{"compound": "tetragonal Bi₂OSe₂", "space_group": "P4/nmm", "method": "HSE06", "computed lowest direct bandgap [eV]": 1.11}
{"compound": "rhombohedral AcGaO₃", "space_group": "R3̄c", "method": "r²SCANh", "computed lowest direct bandgap [eV]": 4.96, "computed band gap in the presence of spin-orbit coupling [eV]": 4.82, "ρ [g/cm^3]": 9.37, "formation energy with respect to competing phases [meV per atom]": -50}
{"compound": "MgAl2SiO6", "space_group": "R3", "method": "HSE06", "computed lowest direct bandgap [eV]": 7.77}
{"compound": "O3-NaScO2", "space_group": "R-3m", "method": "HSE06", "computed lowest direct bandgap [eV]": 6.58, "ρ [g/cm^3]": 3.55, "formation energy with respect to competing phases [meV per atom]": -186}
{"compound": "triclinic Be₂Ga₄Sn₂SiO₁₄", "space_group": "P1", "method": "HSE06", "computed lowest direct bandgap [eV]": 4.51, "ρ [g/cm^3]": 5.91, "formation energy with respect to competing phases [meV per atom]": 64}
{"compound": "GaGeO2N", "space_group": "C2/m", "method": "r2SCAN", "computed lowest direct bandgap [eV]": 3.15}
{"compound": "Rb2Te2", "space_group": "Pbam", "method": "HSE06", "computed lowest direct bandgap [eV]": 1.74, "computed band gap in the presence of spin-orbit coupling [eV]": 1.59}
{"compound": "tetragonal ReAlSi", "space_group": "I4mm", "method": "HSE06", "computed lowest direct bandgap [eV]": 1.44, "ρ [g/cm^3]": 9.97, "formation energy with respect to competing phases [meV per atom]": 16}
{"compound": "Bi2Se2S", "space_group": "Pnma", "method": "HSE06+D3", "computed lowest direct bandgap [eV]": 1.42, "ρ [g/cm^3]": 7.95, "formation energy with respect to competing phases [meV per atom]": -2}
{"compound": "Sc2HfO5", "space_group": "Cmcm", "method": "HSE06", "computed lowest direct bandgap [eV]": 6.69, "computed band gap in the presence of spin-orbit coupling [eV]": 6.58}
{"compound": "trigonal Cs₂Se₆O₁₂(SeO₄)", "space_group": "P3", "method": "HSE06", "computed lowest direct bandgap [eV]": 5.12, "computed band gap in the presence of spin-orbit coupling [eV]": 5.10}
{"compound": "cubic La₃Au₃Sb₄", "space_group": "I4̄3d", "method": "HSE06", "computed lowest direct bandgap [eV]": 1.05, "observed": "smallest direct gap 0.7 eV (polycrystal, optical reflectivity)"}